Relaxed structures from a DFT study of F on Te's site in MoTe2 (P63/mmc)

They can include metastable forms and reference structures, such as a clean host or a free molecule. Learned potentials proposed many of the starting structures, and made any amorphous part.

A periodic cell (FMo18Te35, charge +1), relaxed in r2SCAN+rVV10:
54
Lattice="10.6266 0 0 5.3133 9.2029 0 0 0 14.1809" pbc="T T T"
Te 1.782 1.018 1.738
Te 5.317 1.02 1.746
Te 8.85 1.016 1.739
Te 3.547 4.09 1.744
Te 7.087 4.09 1.744
Te 10.629 4.097 1.738
Te 5.317 7.157 1.743
Te 8.861 7.158 1.747
Te 12.4 7.157 1.746
Mo 3.541 2.039 3.536
Mo 7.082 2.04 3.537
Mo 10.624 2.038 3.518
Mo 5.312 5.107 3.539
Mo 8.853 5.106 3.536
Mo 12.395 5.106 3.536
Mo 7.082 8.175 3.536
Mo 10.625 8.174 3.541
Mo 14.167 8.173 3.537
Te 1.768 1.024 5.319
Te 5.318 1.023 5.332
Te 8.867 1.025 5.321
Te 3.544 4.088 5.331
Te 7.091 4.087 5.332
Te 10.631 4.08 5.321
Te 5.317 7.16 5.332
Te 8.857 7.155 5.332
Te 12.403 7.154 5.331
Te 3.477 2.033 8.825
Te 7.141 2.036 8.822
Te 5.312 5.109 8.842
Te 8.897 5.059 8.813
Te 12.355 5.057 8.822
Te 7.061 8.237 8.813
Te 10.63 8.18 8.772
Te 14.192 8.231 8.82
F 10.623 2.036 9.522
Mo 5.315 1.02 10.578
Mo 8.926 1.057 10.649
Mo 3.517 4.076 10.623
Mo 7.128 4.076 10.617
Mo 5.323 7.198 10.617
Mo 8.87 7.164 10.579
Mo 12.397 7.159 10.579
Mo 1.688 1.069 10.651
Mo 10.627 3.987 10.65
Te 3.528 2.016 12.4
Te 7.089 2.015 12.398
Te 5.317 5.111 12.393
Te 8.889 5.12 12.399
Te 12.365 5.11 12.4
Te 7.111 8.197 12.398
Te 10.63 8.18 12.379
Te 14.147 8.191 12.399
Te 10.613 2.03 12.555

A periodic cell (FMo18Te35, charge -1), relaxed in r2SCAN+rVV10:
54
Lattice="10.6266 0 0 5.3133 9.2029 0 0 0 14.1809" pbc="T T T"
Te 1.774 1.022 1.739
Te 5.312 1.023 1.748
Te 8.846 1.023 1.742
Te 3.539 4.098 1.748
Te 10.626 4.099 1.743
Te 5.306 7.16 1.749
Te 12.399 7.159 1.747
Te 7.081 4.096 1.75
Te 8.859 7.157 1.751
Mo 3.533 2.045 3.54
Mo 7.078 2.045 3.542
Mo 10.618 2.043 3.527
Mo 5.303 5.112 3.548
Mo 8.85 5.108 3.545
Mo 12.391 5.11 3.547
Mo 7.078 8.176 3.541
Mo 10.625 8.175 3.545
Mo 14.16 8.181 3.546
Te 1.764 1.028 5.332
Te 5.31 1.027 5.338
Te 8.859 1.033 5.334
Te 3.537 4.088 5.343
Te 7.082 4.091 5.342
Te 10.624 4.083 5.337
Te 5.311 7.167 5.342
Te 8.853 7.159 5.339
Te 12.399 7.16 5.345
Te 3.45 2.022 8.846
Te 7.057 2.067 8.81
Te 5.295 5.117 8.825
Te 8.822 5.107 8.793
Te 12.356 5.055 8.831
Te 10.598 8.195 8.799
Te 14.212 8.254 8.833
Te 7.063 8.265 8.854
F 10.159 2.333 9.265
Mo 5.307 1.038 10.604
Mo 8.899 1.158 10.58
Mo 10.535 4 10.582
Mo 3.552 4.072 10.612
Mo 7.08 4.099 10.618
Mo 8.856 7.142 10.614
Mo 5.348 7.159 10.619
Mo 12.381 7.187 10.566
Mo 1.859 0.965 10.794
Te 12.336 5.099 12.331
Te 14.157 8.24 12.338
Te 7.101 2.033 12.393
Te 10.663 2.017 12.445
Te 5.296 5.115 12.413
Te 8.877 5.09 12.398
Te 10.634 8.175 12.386
Te 3.598 2.053 12.469
Te 7.118 8.109 12.47

A periodic cell (FMo18Te35, atomic moments summing to 0.9 μB), relaxed in r2SCAN+rVV10 with forces of up to 0.12 eV/Å left:
54
Lattice="10.6266 0 0 5.3133 9.2029 0 0 0 14.1809" pbc="T T T"
Te 1.774 1.023 1.736
Te 5.311 1.024 1.745
Te 8.845 1.024 1.739
Te 3.536 4.098 1.747
Te 7.077 4.098 1.745
Te 10.622 4.099 1.739
Te 5.305 7.163 1.746
Te 8.856 7.161 1.748
Te 12.393 7.162 1.744
Mo 3.533 2.043 3.536
Mo 7.075 2.046 3.537
Mo 10.618 2.042 3.521
Mo 5.303 5.113 3.542
Mo 8.846 5.109 3.538
Mo 12.385 5.113 3.541
Mo 7.075 8.18 3.536
Mo 10.62 8.178 3.542
Mo 14.157 8.181 3.541
Te 1.762 1.03 5.324
Te 5.31 1.028 5.333
Te 8.857 1.033 5.325
Te 3.535 4.091 5.334
Te 7.081 4.093 5.334
Te 10.621 4.084 5.326
Te 5.309 7.167 5.335
Te 8.851 7.16 5.333
Te 12.394 7.161 5.338
Te 3.471 2.029 8.838
Te 7.089 2.064 8.806
Te 5.293 5.122 8.845
Te 8.841 5.094 8.794
Te 12.34 5.062 8.816
Te 7.064 8.244 8.825
Te 10.601 8.194 8.815
Te 14.183 8.254 8.82
F 10.278 2.261 9.386
Mo 5.317 1.058 10.601
Mo 8.886 1.117 10.606
Mo 10.56 4.025 10.609
Mo 3.502 4.075 10.608
Mo 7.108 4.088 10.62
Mo 8.835 7.139 10.607
Mo 5.323 7.213 10.608
Mo 12.394 7.162 10.575
Mo 1.859 0.961 10.752
Te 7.099 2.035 12.408
Te 5.289 5.127 12.379
Te 8.872 5.102 12.412
Te 12.336 5.103 12.37
Te 10.625 8.181 12.37
Te 14.142 8.231 12.366
Te 10.665 2.012 12.456
Te 3.593 2.06 12.466
Te 7.107 8.116 12.47

A periodic cell (FMo18Te35, charge -1), relaxed in r2SCAN+rVV10 with forces of up to 0.17 eV/Å left:
54
Lattice="10.6266 0 0 5.3133 9.2029 0 0 0 14.1809" pbc="T T T"
Te 1.774 1.016 1.753
Te 5.308 1.016 1.759
Te 8.843 1.014 1.751
Te 3.542 4.085 1.759
Te 7.078 4.089 1.76
Te 10.623 4.09 1.752
Te 5.309 7.15 1.762
Te 8.849 7.152 1.762
Te 12.389 7.151 1.761
Mo 10.62 2.037 3.536
Mo 3.533 2.034 3.554
Mo 7.073 2.037 3.553
Mo 5.305 5.101 3.562
Mo 8.848 5.099 3.556
Mo 12.388 5.099 3.553
Mo 7.072 8.175 3.556
Mo 10.615 8.169 3.558
Mo 14.157 8.169 3.554
Te 1.76 1.024 5.345
Te 8.858 1.021 5.343
Te 10.626 4.075 5.346
Te 5.31 1.018 5.352
Te 3.535 4.082 5.356
Te 7.084 4.081 5.356
Te 8.847 7.15 5.353
Te 12.394 7.149 5.351
Te 5.307 7.158 5.354
Te 3.518 2.025 8.849
Te 7.14 2.004 8.839
Te 8.873 5.021 8.839
Te 12.366 5.085 8.843
Te 7.02 8.238 8.834
Te 10.639 8.185 8.788
Te 5.308 5.106 8.859
Te 14.159 8.257 8.85
F 11.053 2.272 9.179
Mo 5.327 1.002 10.616
Mo 1.618 1.127 10.594
Mo 10.646 3.884 10.592
Mo 7.082 4.022 10.636
Mo 3.526 4.079 10.627
Mo 5.266 7.19 10.631
Mo 8.877 7.177 10.572
Mo 12.381 7.169 10.614
Mo 8.785 0.997 10.78
Te 8.902 5.08 12.341
Te 3.472 1.998 12.37
Te 5.307 5.11 12.398
Te 12.318 5.064 12.368
Te 7.083 8.227 12.351
Te 10.599 8.159 12.41
Te 7.005 2.018 12.491
Te 10.552 1.991 12.521
Te 14.108 8.125 12.476

A periodic cell (FMo38Te75, charge +1), relaxed in r2SCAN+rVV10:
114
Lattice="-12.3977 -9.2029 0 -14.1688 6.1353 0 -7.0844 0 -14.1809" pbc="T T T"
Te -17.706 -8.183 -12.448
Te -26.565 -5.111 -12.428
Te -23.026 -5.114 -12.437
Te -19.482 -5.11 -12.449
Te -15.939 -5.113 -12.441
Te -28.336 -2.047 -12.436
Te -24.795 -2.046 -12.435
Te -21.254 -2.043 -12.437
Te -17.712 -2.044 -12.436
Te -14.169 -2.045 -12.435
Te -10.627 -2.047 -12.436
Te -26.566 1.022 -12.437
Te -23.024 1.022 -12.437
Te -19.481 1.023 -12.434
Te -15.944 1.02 -12.428
Te -12.396 1.02 -12.43
Te -8.859 1.019 -12.446
Te -21.251 4.089 -12.439
Te -17.708 4.089 -12.435
Mo -19.481 -7.159 -10.661
Mo -15.942 -7.159 -10.645
Mo -28.338 -4.09 -10.637
Mo -24.793 -4.09 -10.637
Mo -21.251 -4.093 -10.645
Mo -17.714 -4.094 -10.646
Mo -14.17 -4.092 -10.642
Mo -26.567 -1.023 -10.64
Mo -23.025 -1.023 -10.639
Mo -19.484 -1.023 -10.639
Mo -15.942 -1.027 -10.636
Mo -12.398 -1.025 -10.637
Mo -8.854 -1.021 -10.644
Mo -24.795 2.044 -10.64
Mo -21.254 2.046 -10.64
Mo -17.713 2.046 -10.635
Mo -14.168 2.043 -10.636
Mo -10.622 2.043 -10.641
Mo -19.482 5.115 -10.644
Te -17.719 -8.174 -8.853
Te -19.481 -5.126 -8.854
Te -8.843 1.027 -8.852
Te -23.018 -5.114 -8.845
Te -15.944 -5.116 -8.848
Te -12.398 -5.113 -8.845
Te -21.253 -2.05 -8.845
Te -17.715 -2.053 -8.845
Te -28.342 -2.042 -8.845
Te -24.796 -2.044 -8.842
Te -14.17 -2.049 -8.843
Te -10.622 -2.044 -8.846
Te -23.024 1.022 -8.843
Te -19.484 1.023 -8.843
Te -15.94 1.021 -8.841
Te -12.392 1.022 -8.842
Te -21.252 4.095 -8.847
Te -17.714 4.095 -8.843
Te -14.167 4.09 -8.842
Te -12.408 -7.165 -5.364
Te -24.761 -4.112 -5.355
Te -14.208 -4.115 -5.356
Te -10.632 -4.084 -5.365
Te -23.019 -1.029 -5.364
Te -19.49 -1.02 -5.373
Te -15.956 -1.036 -5.371
Te -12.403 -1.03 -5.371
Te -14.156 2.039 -5.371
Te -21.259 2.085 -5.354
Te -17.719 2.06 -5.373
Te -15.938 5.112 -5.372
Te -16.028 -7.172 -5.339
Te -21.202 -4.161 -5.339
Te -17.77 -4.163 -5.341
Te -8.827 -0.945 -5.34
Te -5.35 -0.941 -5.342
Te -10.541 2.03 -5.341
F -7.086 2.042 -4.641
Mo -14.193 -8.184 -3.574
Mo -12.411 -5.115 -3.571
Mo -8.856 -5.107 -3.571
Mo -24.793 -2.054 -3.571
Mo -21.244 -2.064 -3.574
Mo -17.731 -2.065 -3.578
Mo -14.183 -2.054 -3.574
Mo -10.621 -2.029 -3.574
Mo -19.485 1.033 -3.574
Mo -15.943 1.022 -3.581
Mo -12.378 1.016 -3.577
Mo -17.722 4.111 -3.578
Mo -14.161 4.083 -3.574
Mo -19.486 -5.217 -3.499
Mo -22.984 -5.14 -3.544
Mo -15.986 -5.139 -3.544
Mo -7.088 -1.997 -3.545
Mo -8.773 1.069 -3.499
Mo -5.404 1.071 -3.5
Te -15.959 -7.186 -1.754
Te -12.406 -7.166 -1.779
Te -24.785 -4.1 -1.771
Te -21.226 -4.093 -1.752
Te -17.746 -4.093 -1.754
Te -14.186 -4.098 -1.771
Te -10.633 -4.087 -1.779
Te -7.087 -4.076 -1.773
Te -23.021 -1.025 -1.779
Te -19.488 -1.018 -1.779
Te -15.957 -1.026 -1.785
Te -12.407 -1.029 -1.78
Te -8.875 -1 -1.753
Te -5.301 -0.998 -1.755
Te -14.164 2.035 -1.784
Te -10.616 2.016 -1.754
Te -17.71 2.055 -1.783
Te -15.937 5.107 -1.779
Te -7.09 2.041 -1.595

A periodic cell (FMo38Te75, charge -1), relaxed in r2SCAN+rVV10:
114
Lattice="-12.3977 -9.2029 0 -14.1688 6.1353 0 -7.0844 0 -14.1809" pbc="T T T"
Te -17.706 -8.181 -12.439
Te -26.567 -5.111 -12.434
Te -23.027 -5.108 -12.436
Te -19.481 -5.109 -12.445
Te -15.94 -5.114 -12.436
Te -28.339 -2.045 -12.434
Te -24.798 -2.045 -12.436
Te -21.255 -2.042 -12.437
Te -17.711 -2.044 -12.436
Te -14.173 -2.046 -12.433
Te -10.622 -2.047 -12.432
Te -26.568 1.023 -12.434
Te -23.025 1.023 -12.434
Te -19.482 1.025 -12.435
Te -15.943 1.023 -12.433
Te -12.398 1.021 -12.437
Te -8.856 1.018 -12.44
Te -21.251 4.092 -12.434
Te -17.711 4.093 -12.434
Mo -19.482 -7.156 -10.654
Mo -15.942 -7.158 -10.637
Mo -28.337 -4.09 -10.637
Mo -24.797 -4.089 -10.637
Mo -21.251 -4.091 -10.643
Mo -17.714 -4.093 -10.641
Mo -14.171 -4.092 -10.637
Mo -26.568 -1.022 -10.637
Mo -23.027 -1.023 -10.638
Mo -19.483 -1.021 -10.64
Mo -15.943 -1.022 -10.635
Mo -12.399 -1.024 -10.639
Mo -8.852 -1.019 -10.637
Mo -24.796 2.045 -10.636
Mo -21.253 2.048 -10.637
Mo -17.712 2.048 -10.637
Mo -14.17 2.046 -10.638
Mo -10.624 2.045 -10.643
Mo -19.482 5.116 -10.636
Te -17.72 -8.174 -8.841
Te -23.022 -5.112 -8.846
Te -19.484 -5.123 -8.846
Te -15.945 -5.115 -8.839
Te -12.399 -5.112 -8.839
Te -28.34 -2.044 -8.839
Te -24.798 -2.044 -8.84
Te -21.254 -2.047 -8.844
Te -17.715 -2.05 -8.842
Te -14.171 -2.046 -8.841
Te -10.625 -2.042 -8.841
Te -23.023 1.023 -8.84
Te -19.483 1.024 -8.841
Te -15.94 1.024 -8.839
Te -12.395 1.023 -8.844
Te -8.847 1.032 -8.846
Te -21.251 4.094 -8.839
Te -17.711 4.094 -8.839
Te -14.169 4.09 -8.838
Te -12.41 -7.149 -5.361
Te -24.794 -4.092 -5.362
Te -21.259 -4.114 -5.367
Te -14.188 -4.111 -5.358
Te -10.617 -4.063 -5.367
Te -15.957 -1.05 -5.375
Te -23.028 -1.015 -5.374
Te -19.495 -1.03 -5.38
Te -12.397 -1.013 -5.385
Te -14.181 2.048 -5.372
Te -21.246 2.077 -5.354
Te -17.723 2.053 -5.367
Te -10.612 2.061 -5.369
Te -16.031 -7.191 -5.313
Te -17.762 -4.196 -5.345
Te -8.789 -0.927 -5.344
Te -5.33 -0.927 -5.314
Te -15.957 5.126 -5.335
F -19.933 -6.891 -4.887
Mo -19.562 -5.219 -3.568
Mo -23.022 -5.114 -3.558
Mo -12.389 -5.1 -3.57
Mo -8.848 -5.106 -3.576
Mo -17.742 -2.077 -3.592
Mo -14.165 -2.05 -3.584
Mo -24.792 -2.039 -3.573
Mo -21.262 -2.049 -3.58
Mo -10.616 -2.002 -3.59
Mo -19.483 1.014 -3.572
Mo -15.946 1.005 -3.581
Mo -12.403 1.029 -3.583
Mo -8.804 1.146 -3.569
Mo -14.167 4.086 -3.567
Mo -14.161 -8.158 -3.544
Mo -15.944 -5.143 -3.548
Mo -7.054 -2.025 -3.545
Mo -17.724 4.073 -3.547
Mo -5.227 0.969 -3.369
Te -12.374 -7.142 -1.768
Te -24.798 -4.084 -1.771
Te -21.239 -4.098 -1.773
Te -17.769 -4.129 -1.802
Te -14.168 -4.085 -1.776
Te -10.612 -4.054 -1.791
Te -7.083 -4.087 -1.773
Te -15.958 -1.053 -1.798
Te -23.022 -1.016 -1.779
Te -19.488 -1.039 -1.784
Te -12.396 -1.015 -1.79
Te -8.852 -0.951 -1.805
Te -17.704 2.015 -1.773
Te -14.176 2.034 -1.782
Te -10.618 2.033 -1.776
Te -15.936 5.109 -1.768
Te -15.873 -7.15 -1.686
Te -5.282 -1.086 -1.686
Te -7.04 2.017 -1.701

A periodic cell (FMo38Te75, atomic moments summing to 0.9 μB), relaxed in r2SCAN+rVV10:
114
Lattice="-12.3977 -9.2029 0 -14.1688 6.1353 0 -7.0844 0 -14.1809" pbc="T T T"
Te -17.706 -8.182 -12.442
Te -26.567 -5.112 -12.433
Te -23.027 -5.109 -12.435
Te -19.482 -5.107 -12.445
Te -15.94 -5.113 -12.438
Te -28.338 -2.045 -12.434
Te -24.798 -2.044 -12.437
Te -21.255 -2.042 -12.437
Te -17.712 -2.044 -12.436
Te -14.172 -2.046 -12.433
Te -10.623 -2.047 -12.433
Te -26.568 1.023 -12.436
Te -23.025 1.023 -12.435
Te -19.482 1.025 -12.435
Te -15.943 1.022 -12.431
Te -12.398 1.021 -12.435
Te -8.857 1.018 -12.441
Te -21.251 4.091 -12.436
Te -17.71 4.092 -12.435
Mo -19.482 -7.157 -10.657
Mo -15.942 -7.158 -10.64
Mo -28.338 -4.089 -10.637
Mo -24.797 -4.088 -10.637
Mo -21.251 -4.09 -10.643
Mo -17.714 -4.092 -10.642
Mo -14.172 -4.092 -10.638
Mo -26.568 -1.022 -10.639
Mo -23.027 -1.023 -10.639
Mo -19.484 -1.021 -10.64
Mo -15.943 -1.023 -10.636
Mo -12.398 -1.024 -10.639
Mo -8.853 -1.02 -10.638
Mo -24.796 2.044 -10.637
Mo -21.254 2.047 -10.638
Mo -17.713 2.048 -10.636
Mo -14.169 2.045 -10.638
Mo -10.624 2.045 -10.643
Mo -19.483 5.116 -10.639
Te -17.721 -8.173 -8.847
Te -23.021 -5.112 -8.847
Te -19.483 -5.123 -8.85
Te -15.944 -5.115 -8.842
Te -12.399 -5.113 -8.841
Te -28.34 -2.043 -8.841
Te -24.797 -2.044 -8.841
Te -21.254 -2.047 -8.845
Te -17.715 -2.05 -8.843
Te -14.171 -2.046 -8.842
Te -10.625 -2.043 -8.843
Te -23.024 1.023 -8.841
Te -19.484 1.024 -8.842
Te -15.94 1.023 -8.841
Te -12.394 1.023 -8.844
Te -8.846 1.031 -8.849
Te -21.252 4.094 -8.841
Te -17.712 4.094 -8.84
Te -14.169 4.09 -8.84
Te -12.405 -7.153 -5.362
Te -24.782 -4.097 -5.355
Te -21.245 -4.125 -5.362
Te -14.198 -4.107 -5.355
Te -10.626 -4.069 -5.37
Te -23.024 -1.017 -5.37
Te -19.493 -1.023 -5.376
Te -15.958 -1.039 -5.376
Te -12.402 -1.015 -5.376
Te -14.173 2.048 -5.37
Te -21.254 2.083 -5.353
Te -17.719 2.058 -5.369
Te -10.592 2.058 -5.363
Te -16.016 -7.179 -5.326
Te -17.774 -4.17 -5.349
Te -8.818 -0.928 -5.348
Te -5.333 -0.943 -5.329
Te -15.953 5.126 -5.336
F -19.808 -6.964 -4.774
Mo -15.977 -5.135 -3.555
Mo -12.395 -5.104 -3.571
Mo -8.857 -5.102 -3.576
Mo -21.255 -2.055 -3.577
Mo -17.735 -2.071 -3.585
Mo -24.789 -2.04 -3.571
Mo -14.178 -2.044 -3.581
Mo -10.617 -2.012 -3.583
Mo -7.081 -1.997 -3.554
Mo -19.481 1.025 -3.573
Mo -15.946 1.013 -3.579
Mo -12.391 1.03 -3.58
Mo -17.734 4.082 -3.552
Mo -14.162 4.085 -3.566
Mo -14.168 -8.151 -3.549
Mo -19.538 -5.197 -3.546
Mo -23.005 -5.122 -3.549
Mo -8.811 1.114 -3.545
Mo -5.229 0.974 -3.399
Te -12.378 -7.145 -1.768
Te -24.793 -4.085 -1.769
Te -21.236 -4.09 -1.759
Te -17.765 -4.112 -1.782
Te -14.182 -4.087 -1.783
Te -10.623 -4.064 -1.784
Te -7.088 -4.075 -1.782
Te -23.019 -1.014 -1.778
Te -19.487 -1.026 -1.782
Te -15.959 -1.039 -1.789
Te -12.404 -1.018 -1.787
Te -8.865 -0.964 -1.782
Te -17.706 2.027 -1.771
Te -14.172 2.036 -1.779
Te -10.621 2.031 -1.762
Te -15.939 5.113 -1.776
Te -15.879 -7.142 -1.687
Te -5.294 -1.081 -1.686
Te -7.042 2.02 -1.685

A periodic cell (FMo18Te35, atomic moments summing to 1 μB), relaxed in r2SCAN+rVV10 with forces of up to 0.14 eV/Å left:
54
Lattice="10.6266 0 0 5.3133 9.2029 0 0 0 14.1809" pbc="T T T"
Te 1.783 1.018 1.739
Te 5.317 1.022 1.744
Te 8.85 1.017 1.742
Te 3.546 4.089 1.741
Te 7.087 4.09 1.742
Te 10.63 4.096 1.738
Te 5.315 7.157 1.742
Te 8.861 7.158 1.746
Te 12.402 7.157 1.744
Mo 3.542 2.04 3.539
Mo 7.084 2.041 3.54
Mo 10.627 2.041 3.52
Mo 5.313 5.108 3.538
Mo 8.856 5.106 3.538
Mo 12.397 5.106 3.538
Mo 7.083 8.177 3.538
Mo 10.628 8.176 3.541
Mo 14.169 8.175 3.541
Te 1.765 1.028 5.329
Te 5.318 1.024 5.334
Te 8.87 1.028 5.329
Te 3.544 4.089 5.334
Te 7.089 4.089 5.334
Te 10.631 4.078 5.329
Te 5.318 7.158 5.334
Te 8.857 7.155 5.333
Te 12.403 7.154 5.334
Te 7.168 2.046 8.828
Te 8.907 5.049 8.827
Te 5.313 5.107 8.834
Te 7.049 8.247 8.818
Te 10.643 8.193 8.768
Te 14.216 8.24 8.821
Te 3.455 2.022 8.852
Te 12.33 5.051 8.854
F 10.59 2 9.403
Mo 5.349 1.012 10.579
Mo 8.957 1.066 10.649
Mo 3.524 4.081 10.617
Mo 7.115 4.084 10.618
Mo 5.324 7.183 10.62
Mo 8.881 7.191 10.579
Mo 12.408 7.21 10.58
Mo 1.624 1.065 10.665
Mo 10.602 3.913 10.671
Te 3.52 2 12.37
Te 7.106 2.021 12.392
Te 5.314 5.107 12.404
Te 8.896 5.13 12.385
Te 12.345 5.119 12.366
Te 7.113 8.197 12.397
Te 10.636 8.188 12.385
Te 14.162 8.199 12.399
Te 10.604 2.015 12.585

A periodic cell (FMo18Te35, charge +1), relaxed in HSE06:
54
Lattice="10.6266 0 0 5.3133 9.2029 0 0 0 14.1809" pbc="T T T"
Te 1.781 1.017 1.761
Te 5.317 1.019 1.769
Te 8.849 1.016 1.762
Te 3.546 4.09 1.766
Te 7.086 4.09 1.767
Te 10.629 4.096 1.761
Te 5.316 7.156 1.766
Te 8.86 7.158 1.77
Te 12.399 7.157 1.768
Mo 3.541 2.04 3.536
Mo 7.082 2.04 3.537
Mo 10.625 2.039 3.518
Mo 5.312 5.108 3.539
Mo 8.854 5.107 3.536
Mo 12.396 5.106 3.536
Mo 7.082 8.175 3.536
Mo 10.626 8.175 3.541
Mo 14.167 8.173 3.537
Te 1.767 1.024 5.295
Te 5.317 1.023 5.309
Te 8.866 1.025 5.297
Te 3.543 4.087 5.308
Te 7.09 4.087 5.309
Te 10.63 4.079 5.298
Te 5.316 7.159 5.309
Te 8.856 7.155 5.309
Te 12.402 7.154 5.308
Te 3.478 2.034 8.848
Te 7.142 2.036 8.846
Te 8.898 5.06 8.837
Te 12.356 5.057 8.845
Te 7.062 8.238 8.836
Te 10.631 8.181 8.795
Te 14.193 8.232 8.843
Te 5.313 5.109 8.865
F 10.624 2.037 9.545
Mo 5.314 1.02 10.578
Mo 8.925 1.057 10.649
Mo 3.517 4.075 10.623
Mo 7.127 4.076 10.617
Mo 5.322 7.198 10.617
Mo 8.87 7.163 10.579
Mo 12.397 7.159 10.579
Mo 1.688 1.068 10.651
Mo 10.627 3.987 10.65
Te 3.528 2.016 12.377
Te 7.09 2.016 12.374
Te 5.318 5.112 12.37
Te 8.89 5.121 12.376
Te 12.366 5.11 12.377
Te 7.112 8.198 12.375
Te 10.631 8.18 12.356
Te 14.148 8.192 12.376
Te 10.614 2.031 12.532

A periodic cell (FMo18Te35, net moment 1 μB), relaxed in HSE06:
54
Lattice="10.6266 0 0 5.3133 9.2029 0 0 0 14.1809" pbc="T T T"
Te 1.772 1.023 1.76
Te 5.31 1.024 1.769
Te 8.845 1.023 1.764
Te 3.535 4.097 1.77
Te 7.076 4.096 1.768
Te 10.622 4.098 1.764
Te 5.304 7.162 1.77
Te 8.854 7.16 1.771
Te 12.393 7.161 1.768
Mo 3.532 2.043 3.537
Mo 7.076 2.046 3.538
Mo 10.619 2.044 3.524
Mo 5.303 5.114 3.541
Mo 8.847 5.11 3.539
Mo 12.386 5.113 3.541
Mo 7.075 8.181 3.537
Mo 10.621 8.179 3.541
Mo 14.158 8.182 3.541
Te 1.76 1.029 5.304
Te 5.309 1.028 5.309
Te 8.857 1.032 5.306
Te 3.535 4.091 5.31
Te 7.079 4.093 5.31
Te 10.62 4.084 5.306
Te 5.309 7.165 5.311
Te 8.85 7.16 5.308
Te 12.393 7.161 5.314
Te 7.093 2.067 8.826
Te 8.84 5.093 8.814
Te 12.337 5.066 8.836
Te 7.063 8.236 8.844
Te 10.595 8.197 8.84
Te 14.179 8.256 8.84
Te 3.478 2.035 8.861
Te 5.297 5.12 8.857
F 10.286 2.257 9.412
Mo 5.322 1.062 10.606
Mo 8.886 1.117 10.605
Mo 10.559 4.026 10.608
Mo 3.499 4.089 10.6
Mo 7.107 4.088 10.614
Mo 8.831 7.134 10.61
Mo 5.309 7.206 10.6
Mo 12.387 7.165 10.578
Mo 1.875 0.949 10.763
Te 12.337 5.106 12.347
Te 10.619 8.185 12.348
Te 14.141 8.232 12.341
Te 7.107 2.04 12.383
Te 10.669 2.013 12.436
Te 3.607 2.08 12.448
Te 5.292 5.127 12.354
Te 8.873 5.096 12.388
Te 7.096 8.096 12.458

A periodic cell (FMo18Te35, charge -1), relaxed in HSE06 with forces of up to 0.11 eV/Å left:
54
Lattice="10.6266 0 0 5.3133 9.2029 0 0 0 14.1809" pbc="T T T"
Te 1.772 1.022 1.763
Te 5.312 1.022 1.772
Te 8.848 1.022 1.766
Te 3.536 4.096 1.772
Te 7.079 4.095 1.772
Te 10.625 4.097 1.768
Te 5.306 7.161 1.772
Te 8.858 7.157 1.773
Te 12.397 7.159 1.77
Mo 3.534 2.043 3.54
Mo 7.079 2.044 3.543
Mo 10.62 2.043 3.529
Mo 5.303 5.112 3.545
Mo 8.85 5.109 3.544
Mo 12.39 5.112 3.547
Mo 7.078 8.178 3.54
Mo 10.624 8.176 3.545
Mo 14.16 8.182 3.547
Te 1.762 1.027 5.31
Te 5.31 1.026 5.314
Te 8.859 1.032 5.313
Te 3.537 4.088 5.318
Te 7.08 4.091 5.316
Te 10.623 4.083 5.314
Te 5.311 7.164 5.317
Te 8.852 7.159 5.315
Te 12.397 7.16 5.321
Te 7.064 2.071 8.829
Te 5.299 5.117 8.845
Te 8.821 5.107 8.815
Te 10.594 8.197 8.826
Te 3.449 2.021 8.877
Te 12.354 5.056 8.851
Te 7.061 8.265 8.879
Te 14.208 8.257 8.851
F 10.164 2.333 9.297
Mo 5.316 1.04 10.607
Mo 8.898 1.157 10.582
Mo 10.53 4.008 10.583
Mo 3.547 4.085 10.606
Mo 7.083 4.099 10.615
Mo 8.851 7.139 10.614
Mo 5.329 7.159 10.612
Mo 12.376 7.186 10.567
Mo 1.879 0.947 10.81
Te 12.337 5.101 12.309
Te 14.152 8.241 12.313
Te 7.111 2.037 12.369
Te 10.675 2.015 12.419
Te 3.616 2.07 12.445
Te 5.298 5.117 12.385
Te 8.876 5.09 12.375
Te 10.628 8.178 12.361
Te 7.106 8.085 12.451

A periodic cell (FMo18Te35, net moment 1 μB), relaxed in HSE06:
54
Lattice="10.6266 0 0 5.3133 9.2029 0 0 0 14.1809" pbc="T T T"
Te 1.779 1.024 1.768
Te 5.316 1.024 1.772
Te 8.854 1.023 1.768
Te 3.548 4.089 1.776
Te 7.083 4.088 1.776
Te 10.629 4.1 1.762
Te 5.316 7.157 1.773
Te 8.858 7.164 1.775
Te 12.401 7.163 1.773
Mo 3.541 2.039 3.546
Mo 7.083 2.04 3.546
Mo 10.626 2.046 3.527
Mo 5.312 5.109 3.548
Mo 8.855 5.109 3.541
Mo 12.395 5.111 3.541
Mo 7.081 8.18 3.543
Mo 10.626 8.18 3.544
Mo 14.169 8.18 3.543
Te 1.765 1.028 5.309
Te 5.317 1.021 5.317
Te 8.868 1.028 5.309
Te 3.541 4.09 5.316
Te 7.091 4.09 5.317
Te 10.63 4.087 5.308
Te 5.316 7.16 5.316
Te 8.858 7.159 5.312
Te 12.402 7.159 5.313
Te 3.476 2.021 8.83
Te 7.147 2.02 8.84
Te 8.895 5.082 8.845
Te 10.623 8.149 8.85
Te 7.063 8.185 8.81
Te 14.194 8.19 8.815
Te 5.315 5.104 8.851
Te 12.366 5.082 8.864
F 10.637 1.671 9.422
Mo 1.688 1.008 10.603
Mo 5.307 1.022 10.578
Mo 8.954 1.012 10.599
Mo 3.526 4.061 10.595
Mo 7.127 4.075 10.594
Mo 5.32 7.196 10.607
Mo 8.81 7.156 10.613
Mo 12.451 7.167 10.608
Mo 10.619 4.274 10.777
Te 3.504 2.004 12.347
Te 7.118 2.003 12.334
Te 5.319 5.094 12.345
Te 10.625 8.177 12.344
Te 10.625 2.124 12.426
Te 7.072 8.217 12.386
Te 14.186 8.221 12.384
Te 8.771 5.179 12.469
Te 12.488 5.173 12.456
